Simulation summary

Task: estimate the r2SCAN result for TcRh2 in P-3m1.
Answer: net magnetization 0.00 Bohr magnetons per atom

Task: estimate the HSE06 result for rhombohedral BiAlO₃.
Answer: calculated smallest direct gap 4.01 eV

Task: estimate the HSE06 result for ThZnAsN in No. 166.
Answer: calculated band gap 1.35 eV

Task: estimate the r2SCAN, averaged at 300 K result for CuAl2SbSe2 in Cmc21.
Answer: direction-averaged hole mass 0.38 mₑ

Task: estimate the r2SCAN result for Li2(BF4)F in I41/amd.
Answer: ⁷Li nuclear quadrupole resonance frequency 0.139 MHz and ⁷Li QCC 0.269 MHz

Task: estimate the r2SCAN+rVV10 result for HfZrSeS5 in Pm.
Answer: splitting between the top two valence bands at the VBM 0.22 eV, minimum energy separation to the next conduction band for states near the CBM 0.60 eV, smallest energy separation to the next band among states near the valence band maximum 0.03 eV and avg. intralayer electron eff. mass 0.16 mₑ

Task: estimate the Boltzmann equation in r2SCAN+U result for delafossite AgCoO₂ in No. 166 (temperature: 300).
Answer: average κ_lat (r2SCAN+U, 300 K) 79.0 W/m·K

Q: What does r2SCAN+rVV10 give for CsInTe₂ in No. 15?
A: The volume per atom is 42.9 Å^3/atom.
Experimentally, CsInTe2 (C2/c) has a volume of 42.56 Å³/atom (293 K, diffraction).

Q: What does PBEsol give for Na2SnCl6 in R3?
A: The calculated band gap is 2.86 eV.

Q: What does HSE06 give for NaIn₃Se₃ in No. 58?
A: The calculated smallest direct gap is 1.35 eV.

Q: What does a learned potential, on a structure that the potential relaxed and DFT didn't give for KCaNbS₄ in No. 62?
A: The volume of the MLFF-optimized structure without DFT optimization is 29.96 Å^3/atom, the energy of formation ΔEf from a machine-learned interatomic potential at the geometry optimized with that potential rather than DFT is -1.507 eV atom⁻¹ and the MLIP energy above competing phases (MLIP-relaxed structure, no DFT relaxation) is 90 meV atom⁻¹.

Q: What does r2SCAN, of the electrons alone, at long wavelengths give for LiPb₂Br₅ in No. 15?
A: The n_max − n_min is 0.049 and the RI is 2.282.